Computed values

With DFT (r2SCAN), we obtain for Fe5Ni3 (P4/mmm) a maximum magnetic moment on an individual atom of 2.95 μ_B, a volume magnetization μ0M of 2.06 T, a magnitude of the spin polarization at the Fermi level of 58 % and an E(lowest non-FM order) − E(FM) of 29 meV per magnetic atom. In experiments on Fe0.625Ni0.375 (alloy), the saturation moment per atom is 1.914 μB (2 K, mean moment, mainly fcc).
Calculations on YMnNi4 (F-43m) with DFT (r2SCAN) yield a maximum magnetic moment on an individual atom of 4.14 μ_B, a volume magnetization μ0M of 0.80 T, a magnitude of the spin polarization at the Fermi level of 73 % and an E(lowest non-FM order) − E(FM) of 29.1 meV per magnetic atom.
With r2SCAN+U, we obtain for double perovskite Ba₂MnMoO₆ a maximum magnetic moment on an individual atom of 4.22 μ_B, a volume magnetization μ0M of 0.00 T and an E(lowest non-FM order) − E(FM) of -12 meV per magnetic atom. Experiment gives it an ordered moment of 3.87 μB (for Mn, in a non-collinear model, at 1.5 K, by neutron diffraction, on a powder).
With DFT (r2SCAN), we obtain for olivine-type Mn2SiS4 (Pnma) a maximum magnetic moment on an individual atom of 4.34 μ_B, a volume magnetization μ0M of 0.00 T and an E(lowest non-FM order) − E(FM) of -65 meV per magnetic atom.
With r2SCAN+U, we obtain for TlNiP3O9 (R3) (remark: the magnetic order is undecided) a maximum magnetic moment on an individual atom of 1.75 μ_B, a volume magnetization μ0M of 0.11 T and an E(lowest non-FM order) − E(FM) of 0.0 meV per magnetic atom.
With r2SCAN+U, we obtain for CuMnCl3 (R-3) (remark: the magnetic order is undecided) a maximum magnetic moment on an individual atom of 4.51 μ_B, a volume magnetization μ0M of 0.00 T and an E(lowest non-FM order) − E(FM) of 0.0 meV per magnetic atom.
Calculations on orthorhombic Co₃Al₂Ge₂ (Immm, #71) with DFT (r2SCAN) yield a maximum magnetic moment on an individual atom of 0.74 μ_B, a volume magnetization μ0M of 0.17 T, a magnitude of the spin polarization at the Fermi level of 8 % and an E(lowest non-FM order) − E(FM) of 12 meV per magnetic atom.
Calculations on ZnFeRhO4 (Imma) with r2SCAN+U yield a maximum magnetic moment on an individual atom of 4.00 μ_B, a volume magnetization μ0M of 0.00 T and an E(lowest non-FM order) − E(FM) of -6 meV per magnetic atom.
With DFT (r2SCAN), we obtain for hexagonal Fe₃Rh (P6̄m2, #187) a maximum magnetic moment on an individual atom of 3.05 μ_B, a volume magnetization μ0M of 0.00 T, a magnitude of the spin polarization at the Fermi level of 0.00 % and an E(lowest non-FM order) − E(FM) of -57 meV per magnetic atom. Experiment gives Fe0.75Rh0.25 (alloy) a saturation moment per atom of 2.39 μB (0 K).
Calculations on ScFeAl (Amm2) with DFT (r2SCAN) yield a maximum magnetic moment on an individual atom of 2.53 μ_B, a volume magnetization μ0M of 0.41 T, a magnitude of the spin polarization at the Fermi level of 16 % and an E(lowest non-FM order) − E(FM) of 4 meV per magnetic atom.
With DFT (r2SCAN), we obtain for orthorhombic Sc₆Fe₂In (Immm, #71) a maximum magnetic moment on an individual atom of 2.23 μ_B, a volume magnetization μ0M of 0.08 T, a magnitude of the spin polarization at the Fermi level of 5 % and an E(lowest non-FM order) − E(FM) of 12 meV per magnetic atom.
Calculations on hexagonal Ti₄AgC₃ (P6₃/mmc, #194) with DFT (r2SCAN) (remark: the magnetic order is undecided) yield a maximum magnetic moment on an individual atom of 0.05 μ_B, a volume magnetization μ0M of 0.03 T, a magnitude of the spin polarization at the Fermi level of 15 % and an E(lowest non-FM order) − E(FM) of 1 meV per magnetic atom.